PBEsol+DMFT predicts that Ir3Mn (space group I4/mmm) has a long-time d-shell moment in the paramagnet (maximum over sites) of 2.541 μ_B and a maximum equal-time d-shell moment of 3.049 μ_B.
r²SCAN predicts that a neutral Ga-on-P antisite in Ga4PAsSb2 (space group Pmm2) (32-atom cell) has an average nearest-neighbor outward relaxation at the defect site of 0.053 angstrom and a maximum change in position of a host atom of 0.161 angstrom.
PBEsol predicts that a (100)-oriented surface of ZnTe (space group Pmmn) (8.6 Å film) has a specific surface energy of 0.3 J/m^2. Measurements on ZnTe (F-43m) find a surface energy of 0.56 J/m² ((110) face, fracture energy, fracture experiments).
r²SCAN predicts that the V_Ti^{×} defect (site 4 of 4) in Ti6NbZrSi8 (space group P2/m) (32-atom cell, from the pure elements) has an E_form of 1.9 eV.
HSE06 predicts that the V_Zn^{×} defect in ZnRh2Ba (space group R3m) (32-atom cell, from the pure elements) (remark: doubtful: it includes the strain energy of another functional's geometry) has an E_form of 2.2 eV.
r²SCAN+rVV10 gives the Te_Ni defect in O1-NiO2 (space group P-3m1) (1 in 9) a total spin moment per cell of 2 μ_B and a maximum atom-resolved spin moment of 0.349 μ_B.
HISS gives orthorhombic PdSi a volume of 14 A^3/atom. As measured, it has a volume of 14.51 Å³/atom (diffraction).
PET-MAD-S 1.6 (machine-learned potential) gives a neutral Ga vacancy (site 6 of 8) in Ga8As3Sb5 (space group P1) (32-atom cell, from the pure elements) an E_form of 2.7 eV.
N12 predicts that a neutral In vacancy in Fr2AgInCl6 (space group Fm-3m) (40-atom cell) (remark: doubtful: the moment doesn't fit the electron count, so bands are partly filled on this k-mesh) has a total spin moment per cell of 1.75 μ_B and a maximum atom-resolved spin moment of 0.194 μ_B.
EAM (force field) predicts that a (100)-oriented surface of NiPdFe (space group I4mm) (3.9 Å film) has a specific surface energy of 1.9 J/m^2.
r²SCAN gives the V_As^{×} defect (next to 2 Ga and 2 In) in Al2GaIn2As5 (space group I-4m2) (50-atom cell) a total spin moment per cell of 1 μ_B and a maximum atom-resolved spin moment of 0.108 μ_B.
HSE06 predicts that Li10C19PO20 (space group Cm) has a cell length a of 13.36 angstrom, a lattice parameter b of 9.514 angstrom and a c-axis length of 9.218 angstrom.
r²SCAN+SOC gives the Al_Mg defect (next to 2 Ag, 1 Au, 5 La and 4 Mg) in AgAuLa2Mg4 (space group Amm2) (1 in 16) a near-Fermi-level density of states (DOS, window half-width ≈ 0.4 eV) of 0.589 states/eV per atom.
PBEsol predicts that MgCd3S2Se2 (space group R3m) has a ΘD (elastic) of 211.9 K.
HSE06 gives a (100)-oriented surface of Al2BaS4 (space group P4/nbm) (7.7 Å film) a calculated direct band gap of 4.515 eV. Experiment gives bulk Al2BaS4 (cubic, Pa-3) a band gap of 4.1 eV.
PBEsol predicts that a (001)-oriented surface of RhTi2 (space group I4/mmm) (19.4 Å film) has a specific surface energy of 2.8 J/m^2.